Computed values

We ran DFT-PBEsol on tetragonal HfLaGe [P4/nmm] (remark: without LO-TO splitting) and found that its highest phonon wavenumber at q = 0 (without LO–TO splitting) is 174 cm⁻¹.
When orthorhombic WBi2O6 [Aea2] (uniaxial strain ε = -1.5% along [010]) is calculated with DFT (r2SCAN) (remark: without LO-TO splitting), the highest phonon wavenumber at q = 0 (without LO–TO splitting) is 989 cm⁻¹. As measured, unstrained WBi2O6 (orthorhombic Aurivillius, Pca21) has a highest zone-centre phonon of 816 cm⁻¹ (powder, 300 K, Raman).
We ran rVV10 on rhombohedral BiSbAs2 [R3m] (uniaxially strained by +1% along [1-100], zero transverse strain) (remark: without LO-TO splitting) and found that its highest phonon wavenumber at q = 0 (without LO–TO splitting) is 199 cm⁻¹.
We ran MACE-MPA-0 (machine-learned potential) on MnSnF6 [P-1] (on the lattice of CuSnF6) (remark: doubtful; without LO-TO splitting) and found that its highest phonon wavenumber at q = 0 (without LO–TO splitting) is 591 cm⁻¹.